Calculated properties

Ga3Ni2 (P-3m1, no. 164); PET-OMAD-S (machine-learned potential); volume: 13.5 Å³ per atom [experiment: volume = 13.89 Å³/atom (diffraction)]
3C-SiC, +1.5% biaxial strain in the (110) plane; PBEsol; volume: 10.6 Å³ per atom [experiment: unstrained SiC (F-43m): volume = 10.35 Å³/atom (diffraction)]
zinc-blende CdTe (F-43m); r²SCAN; volume: 35.3 Å³ per atom [experiment: volume = 34.01 Å³/atom (diffraction)]
rhombohedral perovskite KNbO3, at 2 GPa; PET-OMAD-S (machine-learned potential); volume: 12.7 Å³ per atom [experiment: KNbO3 (P4mm) at ambient pressure: volume = 12.98 Å³/atom (diffraction)]
AuIn2 (Fm-3m, no. 225), +1% uniaxial strain along [001]; PBE+D3(BJ); volume: 23.9 Å³ per atom [experiment: unstrained AuIn2 (Fm-3m): volume = 22.91 Å³/atom (diffraction)]
IrRh (P4/mmm, no. 123); PET-OMAD-S (machine-learned potential); transverse speed of sound in a polycrystal: 3.489 km/s; elastic Debye temperature: 480.2 K
MoAg2 (Immm, no. 71), on the lattice of MoPt2; MS2; net magnetic moment: 0.25 μB per atom
TaGa3 (I4/mmm, no. 139), +2.4% biaxial strain in the (001) plane; PBEsol; volume: 15.9 Å³ per atom [experiment: unstrained TaGa3 (I4/mmm): volume = 16.05 Å³/atom (diffraction)]
Ca2N (R-3m), -0.75% biaxial strain in the (0001) plane; PBEsol; lattice constant a: 3.531 Å; lattice constant c: 19.06 Å; density: 2.279 g/cm³; mean distance to the nearest neighbour: 2.391 Å; shortest distance from Ca to its first shell of neighbours: 2.391 Å; longest distance from Ca to its first shell of neighbours: 2.391 Å [experiment: unstrained Ca2N (R-3m): a = 3.62 Å]
Fe3Ag (Pm-3m, no. 221); EAM (force field); transverse speed of sound in a polycrystal: 2.256 km/s; elastic Debye temperature: 314.5 K
B2AsSb (R3m); LDA; hole mass (harmonic mean over directions): 0.235 m_e
hcp Li; PBEsol; elastic constant C13: 6.00 GPa; elastic constant C33: 30.13 GPa; elastic constant C44: 4.86 GPa; longitudinal speed of sound in a polycrystal: 5.866 km/s [experiment: Li (Im-3m): longitudinal speed of sound = 6.033 km/s]
B2 RuGa; PBEsol; bulk modulus: 228 GPa
2H-SnS2, -0.5% biaxial strain in the (0001) plane; GW (G0W0 from PBE); theoretical smallest direct gap: 2.574 eV [experiment: unstrained SnS2 (CdI2 type, P-3m1): smallest direct gap = 2.88 eV (single crystal, forbidden direct transitions, optical absorption)]
hexagonal diamond Si (P63/mmc), +0.5% uniaxial strain along [11-20]; SCC-DFTB (tight binding); theoretical smallest direct gap: 1.216 eV [experiment: unstrained Si (crystalline silicon, Fd-3m): smallest direct gap = 3.35 eV (E0' transition)]
NbMo5Pt2 (P-4m2, no. 115); PBEsol (remark: without LO-TO splitting); highest zone-center phonon frequency: 308 cm⁻¹